compound  space group  system  experimental value  functional  remark  calculated E_g [eV]
Sr2Au2Sn  C2/m  -  -  LDA  -  0.00
CdInSbSe  R3m  on the lattice of CdGaSbSe  -  revM11  -  4.65
ordered Ga0.5Al0.5As  P3m1  +0.5% biaxial strain in the (0001) plane  -  HSE  -  1.53
MgMoO4  Cmcm  -  MgMoO4 (C2/m): band gap = 4.97 eV (single crystal, optical absorption edge)  rVV10  -  3.81
PtPbS  Pca2_1  on the lattice of PtSnS  -  SCAN  doubtful: the gap is so narrow that the bands may be crossed or inverted  0.13
GaBr  Cmcm  -  -  rVV10  -  0.00
KNaYScTe4  P2/m  -  -  HSE  -  1.72
B5P3AsSb  R3m  -  -  LDA  -  0.26
SrMg2Sb2O8  R-3  on the lattice of SrMg2P2O8  -  HSE  -  4.10
ordered W0.25Mo0.75Se2  P-6m2  -1.5% uniaxial strain along [11-20]  -  r2SCANh  -  1.43
MgB2GeN4  I-42m  at 4 GPa  -  HSE  -  4.50
Sc2YN3  Pmmn  -  -  HSE  -  0.91
CaAl2Si2  P6_3/mmc  -  CaAl2Si2 (CaAl2Si2 type, P-3m1): band gap = 0 eV (a metal, no gap)  HISS  -  0.00
SrCa3Sn2O8  Pm  -  -  MS0  -  3.29
YScAlN3  C2/m  -  -  GGA-PBEsol  -  0.28
MnCo  Pm-3m  -  -  optB88-vdW+SOC  -  0.00
BaSr4N2S2  C2/m  -  -  HSE  -  1.67
TiSnTaSe6  P3m1  +1% biaxial strain in the (10-10) plane  -  revTPSS  -  0.00
Al4Te4BrClI2  P1  -  -  evGW0@PBEsol  -  3.32
cubic AlSb  -  -  band gap = 1.6 eV (sphalerite, 298 K)  GW (G₀W₀@r2SCAN)  -  1.92
AlGaN2  P4/mmm  -  -  HSE  -  2.55
YRhPtPd  Pmmm  on the lattice of ScRhPtPd  -  r²SCAN  -  0.00
HgZn7Te8  P3m1  -  -  HSE  -  1.40
Sc6As2PSe3  C2/m  -  -  HSE  -  0.00